{"compound": "Hg2AsF", "space_group": "#187", "system": "(0001)-plane biaxial strain: -1.5%", "method": "PET-OMat-S (machine-learned potential)", "volume per atom [Å^3/atom]": 24.1}
{"compound": "V4GeSn3", "space_group": "Cm", "method": "r2SCAN+rVV10", "volume per atom [Å^3/atom]": 19.6}
{"compound": "Pb2SSe", "space_group": "#166", "method": "PET-OMat-S (machine-learned potential)", "volume per atom [Å^3/atom]": 28.5}
{"compound": "CoP", "space_group": "#194", "method": "PET-OMat-S (machine-learned potential)", "volume per atom [Å^3/atom]": 12.0, "measured": "CoP (Pnma): volume 11.66 Å³/atom (diffraction)"}